First-principles data

BiClTe (space group P63mc) was studied in r2SCAN and r2SCAN+rVV10, where its no equals 3.128 and its index of refraction for c-polarized light equals 2.317.
Experiment gives CdS (hexagonal, P63mc) a refractive index of 2.506 (at 589 nm, in the basal plane, 298 K). Experiment gives CdS (wurtzite, P63mc) a refractive index of 2.511 (single crystal, at 600 nm, along c, 298 K). Within r²SCAN, CdS (space group P63mc) is found to have a no of 2.335 and an index of refraction for c-polarized light of 2.338.
ordered Mg0.5Cd0.5Te (space group Pmn21) was studied in r2SCAN and r2SCAN+rVV10, where its na equals 2.449, its index of refraction for b-polarized light equals 2.435 and its index of refraction for c-polarized light equals 2.458.
BaP (space group P-62m) was studied in r2SCAN and r2SCAN+rVV10, where its no equals 2.540 and its index of refraction for c-polarized light equals 2.919.
Within r2SCAN and r2SCAN+rVV10, AsPS3 (space group Ima2) is found to have a na of 2.543, an index of refraction for b-polarized light of 2.065 and an index of refraction for c-polarized light of 2.005.
Ca3P4 (space group Fdd2) was studied in r²SCAN, where its na equals 3.339, its index of refraction for b-polarized light equals 3.004 and its index of refraction for c-polarized light equals 2.904.
Within r²SCAN, B4BiGa3O12 (space group R32) is found to have a no of 1.958 and an index of refraction for c-polarized light of 1.859.
As measured, Be(OH)2 (P212121) has a refractive index of 1.544 (behoite (β), mean or single listed index). Be(OH)2 (space group P212121) was studied in r²SCAN, where its na equals 1.558, its index of refraction for b-polarized light equals 1.549 and its index of refraction for c-polarized light equals 1.547.
In experiments on O2Si (P41212), the refractive index is 1.486 (powder, at 589 nm, in the basal plane, grain immersion in white light) and the refractive index is 1.484 (powder, at 589 nm, along c, grain immersion in white light). cristobalite O2Si (space group P41212) was studied in r²SCAN, where its no equals 1.485 and its index of refraction for c-polarized light equals 1.481.
GaLaSe2 (space group Cm) was studied in r²SCAN, where its RI for light linearly polarised in the direction θ = 3° (from z), φ = 0° (from x) equals 3.248, its RI for light linearly polarised in the direction θ = 87° (from z), φ = 180° (from x) equals 3.342 and its index of refraction for b-polarized light equals 3.586.
Cl6OSr4 (space group P63mc) was studied in r²SCAN, where its no equals 1.716 and its index of refraction for c-polarized light equals 1.725.
AlInMgTe4 (space group I-4) was studied in r2SCAN and r2SCAN+rVV10, where its no equals 2.655 and its index of refraction for c-polarized light equals 2.671.
TlZnPO4 (space group P21) was studied in r²SCAN, where its index of refraction for b-polarized light equals 1.810, its RI for light linearly polarised in the direction θ = 72° (from z), φ = 180° (from x) equals 1.810 and its RI for light linearly polarised in the direction θ = 18° (from z), φ = 0° (from x) equals 1.811.
AgTe2Tm (space group P-421m) was studied in r2SCAN and r2SCAN+rVV10, where its no equals 3.185 and its index of refraction for c-polarized light equals 3.051.
Within r2SCAN and r2SCAN+rVV10, CdZn2Se3 (space group Cc) is found to have a RI for light linearly polarised in the direction θ = 33° (from z), φ = 180° (from x) of 2.534, an index of refraction for b-polarized light of 2.547 and a RI for light linearly polarised in the direction θ = 57° (from z), φ = 0° (from x) of 2.548.
Within r²SCAN, AsO8Sc2V (space group I-4m2) is found to have a no of 1.997 and an index of refraction for c-polarized light of 2.179.